crystal	symmetry	system	theory	remark	E_f [eV atom⁻¹]	measured
NbMoSSe3	P3m1	-	PBE+D3(BJ)	-	-0.82	-
ordered Ta0.5Nb0.5W	P2/m, no. 10	-	SevenNet-0 (machine-learned potential)	-	-0.15	-
FeSi-type ruthenium monosilicide	P2_13, no. 198	-	MACE-MPA-0 (machine-learned potential)	-	-0.65	RuSi (phase not stated): formation enthalpy = -67 kJ/mol (298 K)
Ru3Co2NiAl6	Cmmm, no. 65	-	TPSS	doubtful: it includes the strain energy of another functional's geometry	-0.64	-
Ga3InAlN5	Cm	-	PET-OMat-S (machine-learned potential)	-	-0.15	-
La2RuAlO6	P4/mmm, no. 123	-	r2SCAN meta-GGA	doubtful: it includes the strain energy of another functional's geometry	-2.97	-
Hf2TiO6	P-3m1, no. 164	-	r2SCAN meta-GGA	doubtful: it includes the strain energy of another functional's geometry	-3.57	-
AuSn	Pnma	-	PET-MAD-S 1.6 (machine-learned potential)	-	-0.06	AuSn (P63/mmc): formation enthalpy = -30.5 kJ/mol (at 273 K, by metal solution calorimetry)
indium monoselenide (InSe)	I4/mcm, no. 140	-	GGA-PBE	-	-0.45	InSe (phase not stated): formation enthalpy = -28 kcal/mol (298 K)
WNb3Mo2C3	P3m1	-	GGA-PBEsol	doubtful: it includes the strain energy of another functional's geometry	-0.36	-
SnIn2Te4	I-4m2, no. 119	-	GGA-PBEsol	-	-0.17	-
MgSnO2	Pmm2, no. 25	Pmm2 ordered phase, 67% dissimilar pairs	r2SCAN+D3(BJ)	-	-1.92	-
Ta5WC6	Cmmm, no. 65	-	GGA-PBE	-	-0.52	-
LaBiAl2O6	P4/mmm, no. 123	-	GGA-PBEsol	doubtful: it includes the strain energy of another functional's geometry	-2.80	-
ordered In0.6Ga0.4N	R3m, no. 160	-	PET-OMAD-S (machine-learned potential)	-	-0.18	-
NbWS4	P-6m2	-	PBE+D3(BJ)	-	-1.04	-
TaWS4	P-6m2, no. 187	-	DFT-LDA	doubtful: it includes the strain energy of another functional's geometry	-1.10	-
ZnO	P63mc	-	LAK	doubtful: it includes the strain energy of another functional's geometry	-1.79	ZnO (zincite, P63mc): formation enthalpy = -83.7 kcal/mol (298 K)
Ti4Pd7Ge6	Im-3m, no. 229	-	GGA-PBE	doubtful: it includes the strain energy of another functional's geometry	-0.48	-
MnFePtAl	F-43m	-	RPBE	doubtful: it includes the strain energy of another functional's geometry	-0.40	-
YScInN3	P3m1, no. 156	-	r2SCAN meta-GGA	doubtful: it includes the strain energy of another functional's geometry	-1.36	-
Ga5AlAs3Sb3	P3m1	-	MACE-MPA-0 (machine-learned potential)	-	-0.24	-
Cd2Cr4O9F2	C2/m, no. 12	-	PBE+U	-	-1.92	-
ordered Cd0.75Hg0.25S0.75Se0.25	Pm, no. 6	-	GGA-PBEsol	-	-0.50	-
SnPdTe2S2	P2/m	-	WC	doubtful: it includes the strain energy of another functional's geometry	-0.23	-
Ni2RuGe	Fm-3m, no. 225	-	GGA-PBE	-	0.09	-
Ni4SiGe3	Pmn21	-	r2SCAN meta-GGA	-	-0.32	-
Mn5HgTe6	P3m1	-	MACE-MPA-0 (machine-learned potential)	-	-0.14	-
Rb2LiVO4	Cmc21	-	PBE+U	-	-2.38	-
B3As2Sb	Cc, no. 9	-	GGA-PBE	-	0.15	-
TiNbCuAl5	P4/mmm, no. 123	-	PET-MAD-S 1.6 (machine-learned potential)	-	-0.32	-
ordered Hf0.25Zr0.25Ti0.5S2	P422, no. 89	-	r2SCAN meta-GGA	doubtful: it includes the strain energy of another functional's geometry	-1.37	-